{"formula": "Ta4Mo3", "sg": "P6/mmm", "xc": "PBEsol", "remark": "without LO-TO splitting", "highest-frequency Γ mode without LO–TO splitting [1/cm]": 327}
{"formula": "wolframite-type ScTaO4", "sg": "P2/c", "case": "+1.5% biaxial strain in the (010) plane", "xc": "HSE06", "remark": "without LO-TO splitting", "highest-frequency Γ mode without LO–TO splitting [1/cm]": 825}
{"formula": "AlAs", "case": "+3% uniaxial strain parallel to [110]", "measured": "unstrained AlAs (zinc blende, F-43m): highest zone-centre phonon = 363 cm⁻¹ (Raman)", "xc": "PBEsol", "remark": "without LO-TO splitting", "highest-frequency Γ mode without LO–TO splitting [1/cm]": 352}
{"formula": "K2NiF4-type Ba₂SnO₄", "case": "+2% uniaxial strain parallel to [110]", "xc": "PBEsol", "remark": "without LO-TO splitting", "highest-frequency Γ mode without LO–TO splitting [1/cm]": 577}
{"formula": "ZnSn2C3N6", "sg": "C2/m", "case": "at 16 GPa", "xc": "rev-vdW-DF2", "remark": "without LO-TO splitting", "highest-frequency Γ mode without LO–TO splitting [1/cm]": 2029}
{"formula": "epsilon1-Cu₃Ge", "sg": "Pmmn", "xc": "r2SCAN", "remark": "without LO-TO splitting", "highest-frequency Γ mode without LO–TO splitting [1/cm]": 241}
{"formula": "trigonal CsMgSbBr₆", "sg": "P312", "case": "6 GPa", "xc": "BEEF-vdW", "remark": "without LO-TO splitting", "highest-frequency Γ mode without LO–TO splitting [1/cm]": 283}
{"formula": "orthorhombic Cd₂Ag₃", "sg": "Immm", "case": "-3% uniaxial strain parallel to [001]", "xc": "PBEsol", "remark": "without LO-TO splitting", "highest-frequency Γ mode without LO–TO splitting [1/cm]": 149}
{"formula": "tetragonal FeNiAl₂", "sg": "P4/mmm", "xc": "r2SCAN", "remark": "without LO-TO splitting", "highest-frequency Γ mode without LO–TO splitting [1/cm]": 405}
{"formula": "CoNi5", "sg": "P-62m", "xc": "r2SCAN", "remark": "without LO-TO splitting", "highest-frequency Γ mode without LO–TO splitting [1/cm]": 291}
{"formula": "Mo3STe5", "sg": "P3m1", "xc": "r2SCAN+rVV10", "remark": "without LO-TO splitting", "highest-frequency Γ mode without LO–TO splitting [1/cm]": 333}
{"formula": "orthorhombic Y₄Bi₃Sb", "sg": "Cmmm", "xc": "r2SCAN", "remark": "without LO-TO splitting", "highest-frequency Γ mode without LO–TO splitting [1/cm]": 175}
{"formula": "RuO4", "sg": "I-42m", "case": "at 1.5 GPa", "xc": "PET-MAD-S 1.6+D3(BJ) (machine-learned potential)", "remark": "without LO-TO splitting", "highest-frequency Γ mode without LO–TO splitting [1/cm]": 965}
{"formula": "monoclinic ZrW₂S₅Se", "sg": "Cm", "case": "6 GPa", "xc": "GFN1-xTB (tight binding)", "remark": "without LO-TO splitting", "highest-frequency Γ mode without LO–TO splitting [1/cm]": 433}
{"formula": "monoclinic TaWSe₃S", "sg": "Pm", "case": "+1.5% biaxial strain in (001), no Poisson relaxation", "xc": "r2SCAN+D3(BJ)", "remark": "without LO-TO splitting", "highest-frequency Γ mode without LO–TO splitting [1/cm]": 360}
{"formula": "monoclinic BiSb₃Se₆", "sg": "Pm", "xc": "rVV10", "remark": "without LO-TO splitting", "highest-frequency Γ mode without LO–TO splitting [1/cm]": 187}